First-principles data

MACE-MPA-0 (machine-learned potential) gives monoclinic Mn2Fe3Co2 (110) in #12 (11.4 Å film) an E_surf of 2.47 J/m². HISS gives cubic La3Sb (111) in #221 (8.5 Å film) a workfunction of 2.86 eV. HSE06 predicts that monoclinic Pt2Ni5 (100) in #12 (7.9 Å film) (remark: doubtful) has a workfunction of 4.62 eV. HSE06 predicts that a 2D slab of rhombohedral Ag2MoBr6 in #148 (1 layer) has a valence band maximum below the vacuum level of 6.94 eV. HSE06 predicts that the (100) surface of Ba2Cu2O3 in C2/m (19.4 Å film) has a calculated band gap Eg of 3.22 eV. r²SCAN predicts that monoclinic Ti3Co4Ag in #12 has an atomic volume of 12.8 Å^3/atom. HISS predicts that tetragonal MgY2Sc (110) in #99 (12.4 Å film) has a calculated band gap Eg of 0.00 eV. rVV10 predicts that tetragonal Mg5Se4Te (100) in #119 (6.4 Å film) has an E_vac − E_CBM of 3.62 eV. GW (G0W0@r2SCAN) predicts that cubic LiZrPdAl in #216 has a calculated widest DOS gap near the Fermi level EF of 1.179 eV and a calculated HOMO-LUMO energy gap ΔEHL of 1.179 eV. MS-B86bl gives orthorhombic iron monostannide in #65 a density of states within about 0.4 eV of the Fermi energy of 0.626 states/eV per atom, a spin polarization P close to the Fermi level of -13.02 % and a largest single-site spin moment (m_max) of 2.093 μ_B. Experiment gives FeSn (P6/mmm) an ordered moment of 1.55 μB (for Fe, 4.2 K). PBEsol predicts that orthorhombic Pd6Cu5Ge (010) in #65 (6.3 Å film) has a workfunction of 4.94 eV. LDA gives a Te dopant on a S site in tetragonal AgCd2TlS4 in #121 (1 in 16) (remark: doubtful: it includes the strain energy of another functional's geometry) a substitution energy of 0.71 eV. LDA gives the (11-20) surface of Zr4C2TeSe in P-6m2 (8.7 Å film) a workfunction of 4.06 eV. r²SCAN gives monoclinic Co4Ag4Cu3Ru in #8 a net magnetic moment μ of 0.77 μ_B/atom. r²SCAN predicts that I substituting for S in HfTaSSe3 in P3m1 (1 in 4) (remark: doubtful: the average over energy may be far from the value at the Fermi level itself, and can even change the other way) has a density of states within about 0.4 eV of the Fermi energy of 0.287 states/eV per atom. HISS+SOC gives α-uranyl oxide (10-10) in #164 (19.5 Å film) a calculated band gap Eg of 3.27 eV. Experimentally, UO3 (P-3m1) has a band gap of 2.26 eV (film, UV-vis spectroscopy). HSE06 gives a Ca dopant on a Sr site in tetragonal BaSr2AlO4F in #140 (1 in 8) a calculated widest DOS gap near the Fermi level EF of 6.134 eV and a calculated HOMO-LUMO energy gap ΔEHL of 6.134 eV. PBEsol gives orthorhombic Ba2GaSe (001) in #63 (4.5 Å film) a density of states within about 0.2 eV of the Fermi energy of 0.517 states/eV per atom. WC gives Li2TlCl3 in P-4m2 an atomic volume of 23.1 Å^3/atom. HISS predicts that the (001) surface of LuPO4 in I41/a (11.0 Å film) has a valence band maximum below the vacuum level of 9.20 eV. PBEsol predicts that a neutral S vacancy in NiCr2S4 in Fd-3m (28-atom cell) (remark: doubtful) has a density of states within about 0.4 eV of the Fermi energy of 0.539 states/eV per atom, a spin polarization P close to the Fermi level of 59.08 %, a total spin moment ms of the cell of 18.12 μ_B and a largest single-site spin moment (m_max) of 2.462 μ_B. r2SCAN+rVV10 predicts that Pb substituting for Ga in K2LiGaAs2 in Cmce (1 in 4) has a substitution energy of 1.50 eV. HSE12s predicts that the (001) surface of CaIrP in P213 (9.2 Å film) has a calculated band gap Eg of 0.00 eV. HSE06 predicts that a neutral Se-on-Sb antisite (6-fold site) in a sheet of BiSb2GaSe6 (20-atom cell) (remark: doubtful) has a workfunction of 5.75 eV. r²SCAN gives tetragonal LaCdIn2Al4 in #123 an E_f of -0.13 eV atom⁻¹. mBJ predicts that a Mo dopant on a Ti site in tetragonal dizinc titanate (1 in 4) has a total spin moment ms of the cell of 2 μ_B and a largest single-site spin moment (m_max) of 1.700 μ_B. MACE-MPA-0 (machine-learned potential) predicts that the (10-10) surface of V2WB6 in P6/mmm (4.5 Å film) has an E_surf of 2.76 J/m². r²SCAN predicts that Ti5In4 in I4/mmm has a density of states within about 0.2 eV of the Fermi energy of 0.634 states/eV per atom. PBEsol predicts that a Ga dopant on a Co site in rhombohedral CoPtF6 in #148 (1 in 4) has a substitution energy of -2.17 eV. PBEsol gives monoclinic Pt2Ni5Al7 in #10 an E_f of -0.76 eV atom⁻¹. PBEsol gives the (100) surface of Sn2SbSe4 in Fdd2 (3.5 Å film) a calculated band gap Eg of 0.00 eV. r²SCAN gives the (010) surface of K2AgAuS2 in C2/m (6.3 Å film) an E_surf of 0.21 J/m².